First-principles data

crystal	space group	case	functional	remark	result	experiment
MgPbSSe	P-6m2	+1.6% equibiaxial strain in (0001), other strain components zero	HSE06@PBE	-	calculated smallest direct gap 1.383 eV	-
BaCdSn2O6	R32	-	WC	-	calculated smallest direct gap 0.882 eV	-
Ga2TeSe	P-6m2	-	rev-vdW-DF2	doubtful: the gap is so narrow that the bands may be crossed or inverted	calculated smallest direct gap 0.020 eV	GaTe0.5Se0.5 (alloy, monoclinic, C2/m): band gap 1.8 eV (nanostructure, photoluminescence)
In4GaAs5	I-4	-	hybrid DFT (HSE06)	-	calculated smallest direct gap 0.523 eV	Ga0.2In0.8As (alloy, F-43m): band gap 0.51 eV (film, 300 K, direct; epitaxial single crystal on (100) GaAs, n = 1e17-1e18 cm-3, electroreflectance)
C4H5NO4S	P-1	(100)-plane biaxial strain: +2%	HSE06+D3(BJ)	-	calculated smallest direct gap 4.911 eV	-
MgCu2F12	P-4m2	-	PBE0	-	calculated smallest direct gap 2.346 eV	-
C2H4N2NiSe4	P21/c	at the lattice parameters of C2H4N2NiS4	hybrid DFT (HSE06)	-	calculated smallest direct gap 2.557 eV	-
LuAgO2	P63/mmc	shear strain of +2.25% between the [0001] and [1-100] directions	DD-RSH-CAM	-	calculated smallest direct gap 4.955 eV	-
antipolar orthorhombic hafnium dioxide	-	+2% axial strain in the [100] direction	DFT (PBEsol)	-	calculated smallest direct gap 4.314 eV	unstrained HfO2 (monoclinic, P21/c): smallest direct gap 5.61 eV (powder, 300 K, diffuse reflectance)
CsInZnF6	P312	-	hybrid DFT (HSE06)	-	calculated smallest direct gap 6.755 eV	-
BeCd5Se6	P3m1	-	hybrid DFT (HSE06)	-	calculated smallest direct gap 1.685 eV; hole mass (harmonic mean over directions) 0.361 m_e	-
SnGeSi8	Imm2	-	hybrid DFT (HSE06)	-	calculated smallest direct gap 0.819 eV	-
ZrTiO4	Pmmm	-	HSEsol	-	calculated smallest direct gap 3.324 eV	ZrTiO4 (alloy, Pbcn): band gap 3.65 eV (diffuse reflectance at room temperature)
AuInGeSe2S2	C2	-1.6% axial strain in the [100] direction	PBEsol0	-	calculated smallest direct gap 2.257 eV	-
Sr2TaNO3	Immm	-	BEEF-vdW	-	calculated smallest direct gap 0.802 eV	-
KTlO	C2/m	-3.6% axial strain in the [010] direction	evGW@r²SCAN	-	calculated smallest direct gap 3.150 eV	-
In5Ga3As8	Pmm2	54% unlike-species pairs, Pmm2 ordering	hybrid DFT (HSE06)	-	calculated smallest direct gap 0.546 eV	-
CBrN	P4/nmm	-	r²SCAN+rVV10	-	calculated smallest direct gap 5.705 eV	-
PbS	P63mc	-1% biaxial strain in the (0001) plane	hybrid DFT (HSE06)	-	calculated smallest direct gap 0.864 eV	unstrained PbS (rocksalt, Fm-3m): smallest direct gap 0.41 eV (300 K, direct)
K3NaNb4O12	Im-3m	-	MVS	-	calculated smallest direct gap 2.107 eV	-
Zn2Ge2PAs3	C2	-	hybrid DFT (HSE06)	-	calculated smallest direct gap 1.333 eV	-
BaSeP2O8	C2/m	(001)-plane biaxial strain: -1.5%	hybrid DFT (HSE06)	-	calculated smallest direct gap 4.420 eV; energy relative to the unstrained cell 3.703 meV/atom; mean in-plane stress, positive in tension -2.427 GPa	-
C2ZnN2S2	C2/m	at 0.5 GPa	LDA+U	-	calculated smallest direct gap 2.120 eV	-
GeCl2Br2	C2/c	at 6 GPa	HSE06+D3	-	calculated smallest direct gap 4.465 eV	-
C4H10N4Te2	P-1	at 4 GPa	HSE06+D3	-	calculated smallest direct gap 2.828 eV; hole mass (harmonic mean over directions) 1.163 m_e	-
C2H5F6N2As	P21/c	-	PBE0	-	calculated smallest direct gap 8.393 eV	-
Pb2S3	P21/c	at 1 GPa	hybrid DFT (HSE06)	-	calculated smallest direct gap 0.654 eV	-
CTe2	R-3c	at 1 GPa	HLE17	-	calculated smallest direct gap 1.282 eV	-
LiHfIrGe	F-43m	-	DD-r²SCANH	-	calculated smallest direct gap 2.288 eV	-
MgLi2SiSe4	I-42m	-	DFT (PBEsol)	-	calculated smallest direct gap 2.410 eV	-
C14H24Si2	C2/m	at 2 GPa	HISS	-	calculated smallest direct gap 5.967 eV; hole mass (harmonic mean over directions) 2.218 m_e	-
Sr3CaCd4O8	Pm	at the lattice parameters of Sr3CaZn4O8	hybrid DFT (HSE06)	-	calculated smallest direct gap 2.286 eV	-